DFT results

rev-vdW-DF2 run on trigonal RhIrBaO6 [No. 149], -0.5% uniaxial strain along [0001] finished: density of states within about 0.2 eV of the Fermi level = 0.651 states/eV per atom
GFN1-xTB (tight binding) run on CuPt-type AlInP2, -3% biaxial strain in the (0001) plane (remark: without LO-TO splitting) finished: highest zone-center phonon frequency = 397 cm⁻¹
LDA+U run on tetragonal ZnMgS2 [No. 122] finished: mean electronic relative permittivity = 4.980, long-wavelength refractive index (mean over directions) = 2.232, birefringence (extraordinary less ordinary index) = 0.015
r²SCAN run on SiGe7 [R3] finished: volume = 20.7 Å³ per atom
PBEsol run on Pb5CdS6 [C2/m] (remark: doubtful) finished: mean electron effective mass = 0.20 electron masses
PBEsol run on tetragonal MgCd4S5 [No. 119] (remark: without LO-TO splitting) finished: highest zone-center phonon frequency = 357 cm⁻¹
optB86b-vdW run on B20-type manganese monogermanide finished: net magnetic moment = 1.01 μB per atom [lab value: saturation moment per atom 1 μB (cubic B20 (FeSi type), ceramic, high-field magnetisation)]
PBEsol run on triclinic AlInLi2S2Se2 [No. 1] finished: mean electron effective mass = 0.30 electron masses